Computed values

DFT-PBEsol gives AlMn2Ge [I4mm, tetragonal] (+2% [110] uniaxial strain) (remark: doubtful: the average over energy may be far from the value at the Fermi level itself, and can even change the other way) a DOS near EF (about ±0.2 eV) of 0.646 states/eV per atom.

DFT (LDA) gives B2 AlIr a DOS near EF (about ±0.2 eV) of 0.260 states/eV per atom and a mean magnitude of the group velocity on the Fermi surface of 3.731 10⁵ m/s.

DFT-PBEsol gives InZrLu2O [P4/mmm, tetragonal] a DOS near EF (about ±0.2 eV) of 0.682 states/eV per atom, a G_VRH of 40.29 GPa, a Hill-averaged Young's modulus of 107.7 GPa, an elastic stiffness coefficient c11 of 172.8 GPa, an elastic stiffness coefficient c12 of 71.11 GPa and an elastic stiffness coefficient c13 of 90.25 GPa.

DFT (LDA) predicts that BaCrF6 [R-3m] (at 8 GPa) has a DOS near EF (about ±0.2 eV) of 0.845 states/eV per atom, a spin polarisation near the Fermi level of 100 % and a largest local spin magnetic moment μ_spin of 1.759 Bohr magnetons.

r²SCAN+SOC predicts that Ca2Rh2Mg [Immm] has a DOS near EF (about ±0.2 eV) of 0.472 states/eV per atom.

WC gives RhTiHf2 [P4/mmm, tetragonal] a DOS near EF (about ±0.2 eV) of 1.266 states/eV per atom and a mean magnitude of the group velocity on the Fermi surface of 2.672 10⁵ m/s.

DFT (LDA) predicts that RhCa3Sr [Pm-3m, cubic] has a DOS near EF (about ±0.2 eV) of 0.850 states/eV per atom.

In the lab, unstrained Mn3Ge (hexagonal, breathing kagome, P63/mmc) shows an ordered moment of 2.2 μB (for Mn, 10 K, polarized neutron diffraction). DFT-PBEsol gives D019 Mn3Ge (-1.2% isotropic strain within the (11-20) plane) a DOS near EF (about ±0.2 eV) of 1.276 states/eV per atom, a spin polarisation near the Fermi level of 51.68 %, a largest local spin magnetic moment μ_spin of 1.439 Bohr magnetons, a strain-induced change in total energy of 3.427 meV per atom and a half-trace of the in-plane stress tensor (compression negative) of -3.993 GPa.

MS-PBEl predicts that ordered Ta0.5Nb2.5Fe [I4/mmm, tetragonal] has a DOS near EF (about ±0.2 eV) of 0.842 states/eV per atom, a spin polarisation near the Fermi level of 19.27 % and a largest local spin magnetic moment μ_spin of 1.561 Bohr magnetons.

DFT-HSE06 gives RuMn4Ta [F-43m, cubic] (+2% biaxial (111) strain at constant perpendicular cell length) (remark: doubtful: the cell isn't fully relaxed) a DOS near EF (about ±0.2 eV) of 0.485 states/eV per atom, a strain-induced change in total energy of 18.88 meV per atom and a half-trace of the in-plane stress tensor (compression negative) of 11.68 GPa.

DFT-r2SCAN gives In2Cu2Sr [I4/mmm, tetragonal] a DOS near EF (about ±0.2 eV) of 0.467 states/eV per atom, a directionally averaged bare plasma frequency of 6.144 eV, a ħω_p,ab of 6.569 eV, a bare c-axis plasma frequency ωp,c of 5.190 eV, a product of resistivity and electron mean free path, averaged over directions of 11.27 10⁻¹⁶ Ω m² and a ρλ figure of merit for basal-plane transport of 9.799 10⁻¹⁶ Ω m².

HSEsol predicts that CaMgAu2Ga [I-4m2] has a DOS near EF (about ±0.2 eV) of 0.432 states/eV per atom.

revTPSS predicts that Pd2YBaP2 [P-3m1, trigonal] has a DOS near EF (about ±0.2 eV) of 0.236 states/eV per atom.

DFT-PBEsol gives MgNi2Cu3 [P6/mmm] a DOS near EF (about ±0.2 eV) of 0.519 states/eV per atom, a G_VRH of 66.71 GPa, a Hill-averaged Young's modulus of 172.6 GPa, an elastic stiffness coefficient c11 of 219.2 GPa, an elastic stiffness coefficient c12 of 96.94 GPa and an elastic stiffness coefficient c13 of 85.12 GPa.

DFT (LDA) gives PtTiGe [P6_3/mmc, hexagonal] (remark: doubtful) a DOS near EF (about ±0.2 eV) of 0.723 states/eV per atom.

DFT-r2SCAN gives CrB-type YGe (shear strain of +3.6% between the [010] and [100] directions) a DOS near EF (about ±0.2 eV) of 0.461 states/eV per atom, a mean magnitude of the group velocity on the Fermi surface of 4.936 10⁵ m/s, a strain-induced change in total energy of 5.048 meV per atom and a shearing stress (τ) of 1.966 GPa.

PBEsol+SOC predicts that PtTe2 [P-3m1, trigonal] (-1% [11-20] uniaxial strain) has a DOS near EF (about ±0.2 eV) of 0.446 states/eV per atom and a mean magnitude of the group velocity on the Fermi surface of 4.984 10⁵ m/s.

DFT-r2SCAN gives OsMnSi4 [P4/mmm, tetragonal] a DOS near EF (about ±0.2 eV) of 0.368 states/eV per atom.

BEEF-vdW gives WNbSSe3 [P3m1, trigonal] (+1.6% biaxial (0001) strain at constant perpendicular cell length) a DOS near EF (about ±0.2 eV) of 0.581 states/eV per atom, a strain-induced change in total energy of 6.214 meV per atom and a half-trace of the in-plane stress tensor (compression negative) of 2.889 GPa.

DFT-HSE06 gives Ru2MoZr3Si3 [Amm2, orthorhombic] a DOS near EF (about ±0.2 eV) of 0.226 states/eV per atom.

DFT-PBEsol gives RhYC2 [Amm2, orthorhombic] (+1% [010] uniaxial strain) a DOS near EF (about ±0.2 eV) of 0.209 states/eV per atom, a strain-induced change in total energy of 0.912 meV per atom and a stress along the uniaxial loading direction (positive for tension) of 2.247 GPa.

DFT-HSE06 gives CuCdGe2P4 [I-4, tetragonal] a DOS near EF (about ±0.2 eV) of 0.429 states/eV per atom.

DFT-PBEsol gives In4N2PAs [Pm] (+4.5% shear strain between [010] and [001]) a DOS near EF (about ±0.2 eV) of 0.153 states/eV per atom, a strain-induced change in total energy of 3.968 meV per atom and a shearing stress (τ) of 1.266 GPa.

rev-vdW-DF2 gives CoMnS2 [P-4m2, tetragonal] a DOS near EF (about ±0.2 eV) of 0.690 states/eV per atom and a mean magnitude of the group velocity on the Fermi surface of 2.142 10⁵ m/s.